## triclinic Na₂Be₄B₄O₁₁ (space group P1, No. 1)
r2SCANh results
volume: 9.5 A^3/atom

## orthorhombic PtPr (space group Pnma, No. 62)
r2SCAN meta-GGA results
E_f: -1.21 eV/atom
experimental value: PtPr (Cmcm): formation enthalpy -206.9 kJ/mol (298 K, high temperature calorimetry)

## ceria (CeO2) (space group Fm-3m)
vdW-DF3-opt2 results
cell parameter a: 5.436 Å
experimental value: a = 5.411 Å (cerianite)

## orthorhombic CuLa₃O₂S₃ (space group Pnma, No. 62), using the r²SCAN-relaxed structure
B3LYP results
calculated minimum vertical gap between the valence and conduction bands: 2.32 eV

## monoclinic Mg₇Si₄O₁₆H₂ (space group C2, No. 5)
DFT-LDA results
cell parameter a: 10.080 Å
cell length b: 11.483 Å
c lattice constant: 5.614 Å
beta: 126.57 degrees

## monoclinic KZn₄B₃O₉ (space group P2/c, No. 13)
DFT (PBE) results
E_f: -1.94 eV/atom

## cementite (triiron carbide) (space group Pnma, No. 62)
revPBE+D3 results
elastic modulus C33: 313 GPa
elastic modulus C44: 28.1 GPa
elastic modulus C66: 150 GPa

## tetragonal Cu₂CeSi₂ (space group I4/mmm, No. 139)
rVV10 results
magnetic moment: 0.00 μ_B/atom

## Laves phase CsBi2 (space group Fd-3m)
BEEF-vdW results
v_L: 2.22 km s⁻¹
transverse sound velocity: 1.14 km s⁻¹
Debye temperature T_D: 110 K
experimental value: Debye temperature 123 K (single crystal, calorimetric, low-temperature specific heat)

## orthorhombic perovskite scandium orthoaluminate
PBE0 results
cell parameter a: 5.213 Å
cell length b: 7.205 Å
c lattice constant: 4.924 Å
experimental value: a = 5.231, b = 7.2, c = 4.936 Å (293 K, diffraction, on the paper's own axes)

## rock-salt lead monoselenide
OFR2 results
bulk modulus K: 55 GPa
experimental value: bulk modulus 54.1 GPa (298 K)

## hexagonal perovskite Nb₄Ba₅O₁₅
DFT (PBE) results
remark: of the electrons alone, at long wavelengths
refr. index: 2.23
birefringence: 0.144

## hexagonal Al₅Co₂ (space group P6₃/mmc, No. 194)
rVV10 results
volume: 13.9 A^3/atom
experimental value: volume 13.67 Å³/atom (diffraction)

## bcc vanadium metal
BEEF-vdW results
V spin moment: 0.00 Bohr magnetons

## Th3P4-type La₃Se₄
DFT-LDA results
volume: 25.0 A^3/atom
experimental value: volume 26.45 Å³/atom (diffraction)

## cubic praseodymium hexaboride (space group Pm3̄m, No. 221)
DFT (PBEsol) results
volume: 10.0 A^3/atom
experimental value: volume 10.00 Å³/atom (diffraction)